{"formula": "hexagonal gallium nitride", "xc": "PBEsol+D3", "enthalpy of formation [eV/atom]": -0.59, "expt.": "formation enthalpy -100 kJ/mol"}
{"formula": "monoclinic In₂AlAs₃", "sg": "Cm", "xc": "DFT-PBEsol", "volume per atom [Å³ per atom]": 26.2}
{"formula": "PbSi5Ge6", "sg": "P3m1", "case": "Bi substituting for Ge (site 2 of 6), 1 in 18", "xc": "PET-OMat-S (machine-learned potential)", "ΔE_sub [eV]": 1.27}
{"formula": "beta-germanium nitride", "sg": "P6₃/m", "case": "(0001) face, 7.7 Å thick layer", "xc": "DFT (LDA)", "ionization energy [eV]": 6.04}
{"formula": "orthorhombic HfSnO₄", "sg": "Cmmm", "xc": "rSCAN", "computed lowest direct band-gap energy E_dir [eV]": 2.973}
{"formula": "rhombohedral ordered CsCl₀.₅Br₀.₅", "sg": "R3̄m", "case": "I_Br, 1 in every 7 substituted", "xc": "DFT (r2SCAN)", "remark": "doubtful: it includes the strain energy of another functional's geometry", "ΔE_sub [eV]": 0.52}
{"formula": "tetragonal ordered Hf₀.₅Zr₀.₅SiO₄", "sg": "I4̄m2", "xc": "B3LYP", "remark": "doubtful: it includes the strain energy of another functional's geometry", "alloy formation enthalpy from the I41/amd parent compounds HfSiO₄ and ZrSiO₄ [meV per atom]": 0.284}
{"formula": "GaAl2N3", "sg": "P3m1", "case": "(11-20) surface, 7.8 Å film", "xc": "PBE+D3", "ionization energy [eV]": 5.51}
{"formula": "A-type scandium oxide", "case": "(0001) face, 5.5 Å thick layer", "xc": "PET-OMat-S+D3(BJ) (machine-learned potential)", "γ_surf [J/m2]": 0.82}
{"formula": "B1 rubidium fluoride", "case": "(001) face, 14.4 Å thick layer", "xc": "DFT-PBEsol", "remark": "doubtful: it includes the strain energy of another functional's geometry", "γ_surf [J/m2]": 0.16}
{"formula": "RhCuF8", "sg": "Imm2", "xc": "hybrid DFT (HSE06)", "net spin moment [μ_B/atom]": 0.20}
{"formula": "monoclinic ordered PtGe₀.₅Si₀.₅", "sg": "Pm", "xc": "DFT (r2SCAN)", "remark": "doubtful: it includes the strain energy of another functional's geometry", "enthalpy of formation [eV/atom]": -0.58}
{"formula": "orthorhombic TaMo", "sg": "Cmmm", "xc": "DFT (r2SCAN)", "near-Fermi-level density of states (DOS, window half-width ≈ 0.4 eV) [states/eV per atom]": 0.705}
{"formula": "cubic Si₇C", "sg": "P4̄3m", "xc": "DFT-PBEsol", "volume per atom [Å³ per atom]": 17.4}
{"formula": "orthorhombic stannous sulfate (SnSO₄)", "sg": "Pnma", "case": "2D sheet, 2 monolayers", "xc": "HSE06@PBE", "ionization energy [eV]": 8.84}
{"formula": "B1 lead sulfide", "case": "(001) face, 11.8 Å thick layer", "xc": "DFT-PBEsol", "mean nearest-neighbor separation [Å]": 2.728, "distance between the top and bottom atomic planes of the slab [Å]": 8.748, "separation of the closest pair of atoms [Å]": 2.720}
{"formula": "monoclinic YScAl₂N₄", "sg": "P2/m", "case": "neutral V_Y, 32-atom cell, chemical potentials of the pure elements", "xc": "DFT-PBEsol", "energy of formation [eV]": 7.98}
{"formula": "orthorhombic Hf₂NbZr₃Zn₆", "sg": "Cmm2", "xc": "PBE+SOC", "near-Fermi-level density of states (DOS, window half-width ≈ 0.4 eV) [states/eV per atom]": 0.696}
{"formula": "B2 TiFe", "case": "(110) face, 12.4 Å thick layer", "xc": "DFT-PBE", "remark": "doubtful", "computed band gap E_g [eV]": 0.00, "expt.": "bulk TiFe (CsCl type, Pm-3m): band gap 0 eV (a metal, no gap)"}
{"formula": "AlN", "case": "neutral Al vacancy in a sheet, 32-atom cell", "xc": "PBE+D3(BJ)", "computed largest eigenvalue gap in the neighborhood of the Fermi level [eV]": 1.819, "computed gap between the highest occupied and lowest unoccupied levels [eV]": 0.141}
{"formula": "hexagonal ordered Sn₀.₅Ge₀.₅", "sg": "P6₃mc", "case": "neutral Sn_Ge, 36-atom host supercell, Ge-rich regime", "xc": "DFT-PBEsol", "energy of formation [eV]": 0.02}
{"formula": "rhombohedral GaInO₃", "sg": "R3̄", "xc": "WC", "computed band gap E_g [eV]": 1.67, "expt.": "GaInO3 (β-Ga2O3 type, C2/m): band gap 3.3 eV (approximate)"}
{"formula": "CdCoSn2O6", "sg": "R3", "xc": "rev-vdW-DF2", "net spin moment [μ_B/atom]": 0.30}
{"formula": "tetragonal aluminum antimonide (AlSb)", "sg": "I4̄m2", "case": "neutral V_Sb, 54-atom supercell at +1.6% (001) epitaxial strain", "xc": "DFT-PBEsol", "remark": "doubtful", "net magnetic moment of the simulation cell (spin only) [μB]": 0.499, "largest single-site spin moment (m_max) [μB]": 0.030}
{"formula": "cubic cuprous oxide (Cu₂O)", "sg": "Pn3̄m", "case": "(111) face, 4.9 Å thick layer", "xc": "DFT-PBEsol", "EA [eV]": 4.44, "expt.": "Cu2O (cuprite, Pn-3m): electron affinity 3.1 eV (300 K, approximate)"}
{"formula": "Cu2Cd3Sn3O8", "sg": "C2", "case": "neutral O vacancy (next to 1 Cu and 1 Sn), 32-atom cell", "xc": "DFT (r2SCAN)", "average outward relaxation of the first-neighbor shell around the defect [Å]": -0.344, "maximum host-atom displacement [Å]": 0.589}
{"formula": "SnCSi6", "sg": "R3m", "case": "Al substituting for C, 1 in 4", "xc": "DFT-PBE", "remark": "doubtful", "near-Fermi-level density of states (DOS, window half-width ≈ 0.4 eV) [states/eV per atom]": 0.152}
{"formula": "trigonal Al₂GaF₉", "sg": "P3̄m1", "xc": "DFT (LDA)", "remark": "doubtful", "hole effective mass (harmonic mean over directions) [m_e]": 2.218}
{"formula": "trigonal ScGaAlN₃", "sg": "P3m1", "case": "neutral Nᵢ, supercell of 36 atoms", "xc": "DFT-PBE", "net magnetic moment of the simulation cell (spin only) [μB]": 1, "largest single-site spin moment (m_max) [μB]": 0.388}
{"formula": "Mo₃SeS₅", "case": "2D sheet", "xc": "WC", "remark": "doubtful: it includes the strain energy of another functional's geometry", "mixing energy relative to isostructural MoSe₂ and MoS₂ sheets [meV per atom]": -0.284}
{"formula": "tetragonal hafnium silicon telluride (HfSiTe)", "sg": "P4/nmm", "case": "(100) face, 3.7 Å thick layer", "xc": "DFT-PBE", "mean nearest-neighbor separation [Å]": 2.723, "distance between the top and bottom atomic planes of the slab [Å]": 3.350, "separation of the closest pair of atoms [Å]": 2.366}
{"formula": "ZrO2", "sg": "P42/nmc", "case": "(100) surface, 3.6 Å film", "xc": "HSE06@PBE", "computed lowest direct band-gap energy E_dir [eV]": 5.487, "expt.": "ZrO2 (tetragonal, P42/nmc): smallest direct gap 5.87 eV (film, nanostructure, 5 nm layers in Al2O3 nanolaminate, Al2O3 absorption subtracted, optical transmission and reflection)"}